DFT results

When YPO4 (I41/amd) is measured, the bulk modulus is 132 GPa (zircon, ultrasound).
Task: estimate the PET-OMAD-S (machine-learned potential) result for xenotime yttrium orthophosphate.
Answer: bulk modulus B 143 GPa

Q: What does PBEsol give for Ti₂MoAl₅ (P4/mmm)?
A: The bulk modulus B is 129 GPa.